First-principles data

The (100) facet of lanthanum orthotantalate (LaTaO4) in I-4m2, tetragonal (6.0 Å film) was studied in PBE, where its ionization potential equals 5.03 eV.
Within PBE, InGa3Sb4 in P-43m, cubic is found to have a crystallographic density D_x of 5.324 g/cm^3, a nearest-neighbor distance averaged over all atoms of 2.725 Å, a unit-cell parameter a of 6.324 Å, an average bond length from In to its 4 closest atoms of 2.826 Å and an average bond length from Ga to its 4 closest atoms of 2.711 Å.
BaCaSr2Zr4O12 in Imm2, orthorhombic was studied in rigid-ion Morse (force field), where its volume equals 14.4 Å³ per atom.
Cd2HgSeTe2 in P3m1, trigonal was studied in HSE06+D3(BJ), where its calculated largest energy gap near the Fermi level equals 0.557 eV and its calculated energy gap between occupied and unoccupied states equals 0.557 eV.
The (11-20) facet of indium gallium zinc oxide (InGaZnO4) in R3m, rhombohedral (8.4 Å film) was studied in PBE0+D4 (remark: doubtful: the cell's symmetry or starting geometry may have kept it from a lower structure), where its calculated electronic band gap equals 3.57 eV. In experiments on bulk InGaZnO4 (R-3m), the band gap is 3.5 eV (single crystal).
Within PBEsol, a (100) thin film of Fe2Co4Ni (about 10 Å thick (on the ordered crystal's own axes)) is found to have a vacuum work function of 4.59 eV.
Within HSE06@PBE, the (001) facet of lithium nitride hydride (Li4NH) in I41/a, tetragonal (4.9 Å film) is found to have a calculated electronic band gap of 2.04 eV.
Within MACE-MPA-0 (machine-learned potential), InAlS3 in R3c is found to have a shear modulus (VRH average) of 31.63 GPa, an aggregate Young's modulus Y (VRH) of 83.91 GPa, an elastic modulus C11 of 136.7 GPa, an elastic modulus C12 of 69.39 GPa, an elastic modulus C13 of 47.99 GPa and an elastic modulus C33 of 125.8 GPa.
Within MACE-MPA-0 (machine-learned potential), the (10-10) surface of Mn3Ir in P63/mmc (8.9 Å film) is found to have a surface energy of 2.56 J/m².
Within PBEsol, the (010) facet of hafnium(IV) silicate (HfSiO4) in Cmmm, orthorhombic (13.0 Å film) is found to have a nearest-neighbor distance averaged over all atoms of 1.855 Å, a vertical distance between the film's topmost and bottommost nuclei of 12.37 Å and a separation of the closest pair of atoms of 1.747 Å.
Au2PdIn in P4/mmm, tetragonal was studied in PBEsol, where its N(E) within ~0.4 eV of E_F equals 0.390 states/eV per atom.
YCo2Ni2B in C222, orthorhombic was studied in SevenNet-l3i5 (machine-learned potential), where its shear modulus (VRH average) equals 54.31 GPa, its aggregate Young's modulus Y (VRH) equals 146.6 GPa, its largest normal-mode wavenumber at the simulation cell's Brillouin-zone center equals 593.1 cm^-1, its energy relative to the composition-weighted average of YNi4B and YCo4B in their P6/mmm forms equals 19.66 meV atom⁻¹, its Poisson's ratio ν_H in the Hill approximation equals 0.349 and its polycrystalline longitudinal elastic wave velocity v_l equals 5.596 km s⁻¹.
Within PET-OMat-S (machine-learned potential), FePt2Ni(110) in P4/mmm, tetragonal (5.8 Å film) is found to have a surface energy of 2.14 J/m².
Within HSE06+D3(BJ), Sc3InN4 in I4/mmm, tetragonal is found to have a calculated largest energy gap near the Fermi level of 1.594 eV and a calculated energy gap between occupied and unoccupied states of 1.594 eV.
RbYS2(11-20) in R-3m, rhombohedral (4.1 Å film) was studied in HSE06@PBE, where its calculated minimum vertical band gap equals 4.021 eV.
Within r²SCAN, a neutral B-on-Ru antisite in RuB2 in Pmmn (24-atom cell, Ru-rich) is found to have a formation energy of 4.90 eV.
A 2D slab of gallium monotelluride (GaTe) was studied in HSE06@PBE, where its calculated electronic band gap equals 2.01 eV.
Within GFN1-xTB (tight binding), a neutral Se vacancy defect (Vac_Se) (site 4 of 7) in Nb2W2SSe7 in P3m1, trigonal (48-atom cell) is found to have a N(E) within ~0.4 eV of E_F of 0.584 states/eV per atom.
Within PBE, sphalerite zinc monoselenide(110) (6.0 Å film) is found to have an E_vac − E_CBM of 3.59 eV. Experiment gives the (110) surface of ZnSe (F-43m) an electron affinity of 4.12 eV ((110) face, photoemission ionisation energy minus band gap).
Within PBE, Fe2Co3Ga in P4/mmm, tetragonal is found to have a volume of 11.7 Å³ per atom.
Within r²SCAN+rVV10, HfTi4N5(001) in Immm, orthorhombic (7.6 Å film) is found to have a N(E) within ~0.2 eV of E_F of 0.494 states/eV per atom.
Within PBE, Ga3Al2As3Sb2(100) in I-4m2, tetragonal (4.2 Å film) is found to have a calculated minimum vertical band gap of 1.009 eV.
Within LDA, the (101) surface of CoNiSi4 in P4/mmm (12.3 Å film) (remark: doubtful: it includes the strain energy of another functional's geometry) is found to have a surface energy of 1.72 J/m².
α-trilithium nitride (under +1% of biaxial strain in the (0001) plane) was studied in LDA, where its calculated largest energy gap near the Fermi level equals 1.167 eV and its calculated energy gap between occupied and unoccupied states equals 1.167 eV. As measured, unstrained Li3N (P6/mmm) has a band gap of 2.2 eV (300 K).